First-principles data

compound & symmetry & case & functional & remark & result & expt. \\
\hline
Lu2ZnIn & P4/mmm & - & PET-OMAD-S (machine-learned potential) & - & highest Γ-point phonon frequency of the simulation cell 143.7 cm^-1 & - \\
Mo2O3 & R-3c & - & PET-MAD-S 1.6 (machine-learned potential) & - & V/N 10.4 Å³/atom & - \\
YScIn2N4 & Cm & - & vdW-DF2 & - & CBM effective mass 0.15 m_e & - \\
cubic LaNi$_{4}$In & F-43m & - & MACE-MPA-0 (machine-learned potential) & - & aggregate compressional wave velocity V$_{P}$ 4.566 km/s; polycrystalline shear wave velocity 2.292 km/s; θ$_{D}$ from elastic constants 306.4 K & - \\
tetragonal Sc$_{4}$P$_{3}$Se & I4/mmm & - & LAK & - & formation energy from the elements -1.67 eV per atom & - \\
orthorhombic Ca$_{2}$Mg$_{2}$AsS$_{2}$Cl & Imm2 & - & r²SCAN & - & V/N 21.8 Å³/atom & - \\
monoclinic ordered HgS$_{0.25}$Se$_{0.75}$ & Cm & - & MACE-MPA-0 (machine-learned potential) & - & polycrystalline shear modulus in the Voigt-Reuss-Hill approximation 12.40 GPa; isotropic Young's modulus in the Voigt–Reuss–Hill (VRH) scheme 33.80 GPa; ν$_{H}$ 0.363; aggregate compressional wave velocity V$_{P}$ 2.793 km/s; polycrystalline shear wave velocity 1.295 km/s; θ$_{D}$ from elastic constants 139.6 K & - \\
rhombohedral ordered Na$_{0.5}$Li$_{0.5}$SnBr$_{3}$ & R3 & - & PET-MAD-S 1.6 (machine-learned potential) & - & lowest q = 0 optical phonon frequency ν$_{opt}$ (minus sign if imaginary) 32.81 cm^-1 & - \\
triclinic ordered MnAs$_{3.5}$P$_{0.5}$ & P1 & - & HSE & - & V/N 17.3 Å³/atom & - \\
monoclinic Ag$_{2}$CdSiSeTe$_{3}$ & Cm & ε$_{biax}$ = -1.2% in the (100) plane & HSE & without LO-TO splitting & top zone-centre optical mode 391 cm^-1 & - \\
orthorhombic ordered Zn$_{0.2}$Cd$_{0.8}$S$_{0.2}$Se$_{0.8}$ & Imm2 & under +4.5% shear between [100] and [010] & optB88-vdW & - & calculated minimum direct band gap 0.518 eV & - \\
hexagonal Mo$_{2}$Ru$_{3}$Ni & P-6m2 & - & r²SCAN & - & net spin moment 0.13 μB/atom & - \\
WMoS4 & P-6m2 & +3% biaxial strain in the (0001) plane & HSE06+D3(BJ) & - & calculated minimum direct band gap 1.546 eV & unstrained Mo0.5W0.5S2 (alloy, P63/mmc): smallest direct gap = 1.86 eV (300 K, A exciton transition energy, exciton binding not added) \\
NbFeCoSi & F-43m & - & PBEsol+DMFT & - & largest persistent d-electron local moment in the paramagnet 0.707 μ_B; instantaneous d-shell moment (maximum over sites) 1.782 μ_B; mass enhancement m*/m 2.327 & - \\
monoclinic MnHgCl$_{2}$ & C2/m & (010) in-plane biaxial strain of +2.4%, no out-of-plane cell relaxation & TASK & - & net spin moment 0.00 μB/atom & - \\
tetragonal ordered Mg$_{0.5}$Cd$_{0.25}$Hg$_{0.25}$Te & I-4 & - & r²SCAN & - & CBM effective mass 0.15 m_e & - \\
In2AlGa2P4As & Cm & - & DFT-LDA & - & direction-averaged hole mass m$_{h}$ (harmonic mean) 0.325 m_e & - \\
InGa5As6 & P31m & - & HSE & - & calculated band gap 1.09 eV & - \\
CuHg2BS4 & I-4 & - & r²SCAN & - & V/N 19.2 Å³/atom & - \\
rhombohedral GaBiSbInO$_{6}$ & R3 & under 2 GPa pressure & r²SCAN & - & lowest q = 0 optical phonon frequency ν$_{opt}$ (minus sign if imaginary) 83.72 cm^-1; one-third of the trace of the high-frequency dielectric tensor 5.036; polarization-averaged long-wavelength refractive index 2.244; optical birefringence (extraordinary minus ordinary) -0.085 & - \\
Y2CoPtB & P4/mmm & - & r²SCAN & - & V/N 18.4 Å³/atom & - \\
tetragonal Ti$_{2}$Ni & I4/mmm & - & rMS-RPBEl & - & V/N 14.6 Å³/atom & Ti2Ni (Fd-3m): volume = 15.11 Å³/atom (diffraction) \\
ZrSi2-type hafnium digermanide & - & - & MACE-MPA-0 (machine-learned potential) & - & formation energy from the elements -0.50 eV per atom & - \\
hexagonal RuNi$_{2}$Cu & P-6m2 & ε$_{biax}$ = -0.5% in the (11-20) plane & HSE03 & - & electronic density of states near the Fermi level (within about 0.2 eV) 0.684 states/eV per atom; average band velocity magnitude at E$_{F}$ 4.850 10⁵ m/s; elastic strain energy 0.609 meV/atom; mean in-plane stress σ$_{∥}$ (positive = tensile) -1.757 GPa & - \\